First-principles data

BiSbSe2Te, sheet, two layers, turned 180°, Se over Te / HSEsol (remark: doubtful) / electron affinity: 4.7 eV
Al3Ga3P2As4 (space group Pmn21), 2 + 2 superlattice / DFT (PBE) / density: 3.979 g/cm³ / mean distance to the nearest neighbour: 2.438 Å / lattice constant a: 4.010 Å / lattice constant b: 8.009 Å / lattice constant c: 16.94 Å / mean distance from Al to its 4 nearest neighbours: 2.448 Å
chalcopyrite AgGaS2 (space group I-42d) / PET-MAD-S 1.6 (machine-learned potential) / volume: 22 Å³/atom [experiment: volume 21.15 Å³/atom (diffraction)]
NbW (space group P4/nmm), superlattice period 4 + 4 / r2SCAN+D3(BJ)-ATM / volume: 17 Å³/atom
InGaP2 (space group Pmc21), 1 + 1 superlattice / DFT (LDA) / volume: 22 Å³/atom
TaMoW6 (space group R-3m), superlattice period 2 + 2 / DFT (r2SCAN) / volume: 16 Å³/atom
LaCeBr6 (space group P-6) / DFT (PBEsol) / largest spin moment on one atom: 0.955 μB
TiSe2, nanosheet, bilayer, parallel stacking, Se over Se / DFT (r2SCAN) / density of states within about 0.2 eV of the Fermi level: 0.254 states/eV per atom
MnSTe (space group P2/m) / hybrid DFT (HSE06) / calculated band gap: 0.0 eV
CdMgZn2S4 (space group P-42m) / DFT (PBE) / hole mass (harmonic mean over directions): 0.437 m_e
HfTiO4 (space group Cmmm), superlattice period 1 + 1 / DFT (PBE) / volume: 12 Å³/atom
Ti2SeS (space group P21/c), superlattice period 2 + 2 / PET-OMat-S (machine-learned potential) / volume: 16 Å³/atom
Mg2LiAu (space group Fm-3m), superlattice period 1 + 1 / MS2 / density of states within about 0.4 eV of the Fermi level: 0.322 states/eV per atom
rhombohedral Sb (space group R-3m) / PBEsol+D3 / calculated band gap: 0.0 eV [experiment: Sb (amorphous): band gap 0.1 eV]
CaAl2Si2-type BaCd2As2 / MACE-MPA-0 (machine-learned potential) / formation energy: -0.6 eV/atom
CeLaTa2S2 (space group P4mm) / DFT (PBE) / formation energy: -0.7 eV/atom
Heusler LiAg2Sn / RPBE / density of states within about 0.4 eV of the Fermi level: 0.227 states/eV per atom
WMoSe2S2 (space group P-6m2), superlattice period 2 + 2 / r2SCAN+rVV10 / electron effective mass: 0.41 m_e
ZrNbCN (space group P4mm), superlattice period 4 + 4 / PET-OMAD-S (machine-learned potential) / volume: 11 Å³/atom
Ga2SeS, nanosheet, 2L, parallel, top-layer S over bottom-layer Se / HSE06@PBE / calculated band gap: 2.7 eV
VTeSe, sheet / vdW-DF / largest spin moment on one atom: 0.984 μB
HfTiSe2TeS (space group P3m1), superlattice period 1 + 1 / PBE+D3(BJ) / formation energy: -1.2 eV/atom
CoPt2Ni2 (space group R3m) / EAM (force field) / bulk modulus: 197 GPa
Ba2TeSe (space group P4/nmm), 2 + 2 superlattice / CHGNet 0.3.0 (machine-learned potential) / volume: 41 Å³/atom